| Formula | Symmetry | Case | experimental value | Method | Remark | Result |
|---|---|---|---|---|---|---|
| MnCuB8 | C2/m | - | - | DFT (PBE) | - | density of states N(E) averaged over approximately EF ± 0.2 eV 0.283 states/eV per atom; spin polarisation of the electronic states near the Fermi level 3.43 %; highest spin magnetic moment among all atomic sites 0.529 Bohr magnetons |
| orthorhombic Al5Ta3 | Pmmm, No. 47 | biaxially strained by -1% in the (001) plane | - | LAK | - | density of states N(E) averaged over approximately EF ± 0.2 eV 0.412 states/eV per atom |
| BaCaW2O8 | I-4 | at 15 GPa | - | DFT (PBEsol) | - | direction-averaged hole mass mh (harmonic mean) 1.665 m_e |
| rutile MgF2 | P42/mnm, No. 136 | +1.6% [110] uniaxial strain | unstrained MgF2 (P42/mnm): volume = 10.87 Å³/atom (diffraction) | PET-OMAD-S (machine-learned potential) | - | cell volume per atom 11.1 Å3/atom |
| MoWO6 | - | atomically thin sheet, strained +3% along both in-plane axes | - | DFT (PBE) | - | mean in-plane 2D stress (positive = tensile) 8.002 N/m |
| orthorhombic Cr2OSI2 | Pmm2, No. 25 | - | - | HSE06 hybrid DFT | - | calculated band-gap energy 1.52 eV |
| monoclinic GeSi2O6 | C2, No. 5 | +0.8% [001] uniaxial strain | - | DFT (PBEsol) | - | cell volume per atom 13.1 Å3/atom |
| PbSnSSe | Pmm2 | +2.4% shear strain between [100] and [010] | - | DFT-LDA | doubtful | strain energy 0.711 meV per atom; stress in shear 0.391 GPa |